Crystal	Symmetry	System	Theory	Remark	Mean atomic volume [A^3/atom]	measured
Al2NbVO8	#51	+2.4% isotropic strain within the (001) plane	PET-MAD-S 1.6 (machine-learned potential)	-	11.6	-
ordered Ta0.5Nb2.5W2Co	#107	-	r2SCAN	doubtful: a missing or small moment may come from starting with too little spin, or none	16.0	-
Ca3SiN3	#148	-	r2SCAN	-	15.4	-
C14H24Ge2	C2/m	-	PET-OMAD-S+D3(BJ) (machine-learned potential)	-	9.3	-
K3Ag3As2	#166	-	PBEsol	-	26.9	volume 27.64 Å³/atom (diffraction)
CaYPd2Sn2	#164	-	r²SCAN+D3(BJ)	-	22.1	-
MnNi5Ga4	P4/mmm	at 20 GPa	SevenNet-0 (machine-learned potential)	-	11.2	-
ordered Sc0.25In0.25Al0.5N	#65	under an applied pressure of 6 GPa	r²SCAN+rVV10	-	10.1	-
GaS	#166	-	MACE-MPA-0+D3(BJ) (machine-learned potential)	-	22.1	GaS (P63/mmc): volume 21.57 Å³/atom (diffraction)
Xe	P63/mmc	at 4 GPa	HSE06+D3	-	43.0	-
K2Fe2AlGaH12	C2	+3% biaxial strain in the (001) plane	r2SCAN	-	10.8	-
CsCrS2O8	#147	-	PBEsol+U	-	14.2	-
RhNi3Cu4	#139	-	MACE-MPA-0 (machine-learned potential)	-	12.0	-
NiGe	#12	+1% isotropic strain within the (001) plane	r²SCAN+rVV10	-	13.3	unstrained NiGe (Pnma): volume 13.40 Å³/atom (diffraction)
Sn3Pb3C4Ge2	Pmm2	-	PET-MAD-S 1.6 (machine-learned potential)	-	21.2	-
Sc4RuFe	#97	under an applied pressure of 4 GPa	r2SCAN	-	18.4	-